First-principles data

Sr2TeI2 (P-3m1) / r²SCAN+D4 / atomic volume: 43 Å^3/atom
scheelite-type BaMoO₄ (I4₁/a), under biaxial strain of -1.5% in the (001) plane / GGA-PBEsol / atomic volume: 16 Å^3/atom; vs experiment: unstrained BaMoO4 (I41/a): volume = 16.67 Å³/atom (298 K, diffraction)
Mg2Zn2SeTe3 (P-4m2) / HSE / atomic volume: 30 Å^3/atom
Zr3S3Se2Te (Cm) / r²SCAN+D3(BJ)-ATM / atomic volume: 26 Å^3/atom
Sc₂LiCuO₄ (R3̄m), 2/2 superlattice / HSE / atomic volume: 13 Å^3/atom
Zr₄NiCu (Cmmm) / r²SCAN / atomic volume: 19 Å^3/atom
BaSrZnGe (Amm2) / GGA-PBEsol / atomic volume: 31 Å^3/atom
BaMgPH (P6₃mc), under biaxial strain of -2% in the (0001) plane / HSE / atomic volume: 22 Å^3/atom
Na₂PbGeSe₄ (Cm), under biaxial strain of +2.25% in the (010) plane / HSE / atomic volume: 26 Å^3/atom
Mn₂P (P4/nmm) / HSE (remark: not the ground state; doubtful) / atomic volume: 16 Å^3/atom; vs experiment: Mn2P (P-62m): volume = 12.26 Å³/atom (diffraction)
Ag₂Au (I4/mmm), under biaxial strain of +3% in the (001) plane / MACE-MPA-0 (machine-learned potential) / atomic volume: 18 Å^3/atom
CuPt₇Ge₂ (Cm) / SevenNet-0 (machine-learned potential) / atomic volume: 16 Å^3/atom
WSTe (R3m) / SevenNet-0+D3(BJ) (machine-learned potential) / atomic volume: 20 Å^3/atom
InAs (P4₂/mnm) / DFT-LDA / atomic volume: 29 Å^3/atom; vs experiment: InAs (F-43m): volume = 27.79 Å³/atom (diffraction)
AuAlSeS (P2) / SevenNet-0 (machine-learned potential) / atomic volume: 21 Å^3/atom
Ta₃AlC₂ MAX phase, +0.5% strain applied along the [11̄00] axis / GGA-PBEsol / atomic volume: 13 Å^3/atom; vs experiment: unstrained Ta3AlC2 (P63/mmc): volume = 13.32 Å³/atom (293 K, diffraction)